First-principles data

Formula; Symmetry; System; Functional; Remark; Result; observed
IrCo; C2/m; (001) surface, 4.3 Å film; PBEsol; -; E_surf 3.3 J/m^2; -
FeCoNi; P3m1; -; r2SCAN; -; magnetic moment per atom 1.8 μ_B/atom; Fe0.3333Co0.3333Ni0.3333 (alloy, Fm-3m): saturation moment per atom = 1.7 μB (5 K, SQUID magnetometry)
Sc2PtLi; Fm-3m; -; PBE; -; "density of electronic states g(E) within roughly 0.2 eV on either side of the Fermi level 0.751 states/eV per atom; Fermi-surface average of v_F 2.342 10⁵ m/s"; -
WTiC2; R-3m; (10-10)-oriented surface, t_film = 5.3 Å; PBE; -; "average distance from each atom to its closest neighbor 1.994 angstrom; separation of the film's two opposite outermost atomic planes 4.382 angstrom; shortest interatomic contact 1.934 angstrom"; -
CaMg2; P63/mmc; (10-10) surface, 16.1 Å film; PBEsol; -; E_surf 0.7 J/m^2; -
Ti2C; R-3m; (11-20) surface, 6.2 Å film; PBE; -; E_surf 2.9 J/m^2; -
GaAlPSb; R3m; (11-20)-oriented surface, t_film = 6.2 Å; PBEsol; -; CBM depth below vacuum 4.9 eV; -
Cu2InGaO4; P-3m1; (10-10)-oriented surface, t_film = 13.6 Å; MACE-MPA-0 (machine-learned potential); -; E_surf 0.5 J/m^2; -
ordered BaSi1.75Ge0.25; C2; -; PBEsol; -; theoretical bandgap energy 0.0 eV; -
ordered In0.75Ga0.25Te; I422; -; r2SCAN; doubtful: the cell and its end members may not have kept one structure; ΔE_mix vs. I4/mcm InTe and I4/mcm GaTe 31.31 meV per atom; -
RbFe2Bi2; I4/mmm; (101)-oriented surface, t_film = 7.0 Å; PBEsol; -; workfunction 3.1 eV; -
Zr3InCN3; P4/mmm; -; WC; doubtful: it includes the strain energy of another functional's geometry; ΔE_mix vs. Pm-3m In4CN3 and Pm-3m Zr4CN3 80.79 meV per atom; -
CsCl-type caesium hydride; Pm-3m; (110)-oriented surface, t_film = 5.4 Å; HSE06; -; ionization potential 3.4 eV; -
ordered Ge0.25Si0.75; P3m1; (11-20)-oriented surface, 5.8 Å film with H-terminated surfaces; PBEsol; -; CBM depth below vacuum 3.0 eV; -
W3MoS5Se3; P3m1; -; HSE06@PBE; -; "theoretical largest spacing between adjacent energy levels near the Fermi level 1.025 eV; theoretical gap between the highest occupied and lowest unoccupied levels 1.025 eV"; -
NiAsSe; P213; (001) surface, 5.9 Å film; r2SCAN; -; theoretical bandgap energy 0.0 eV; -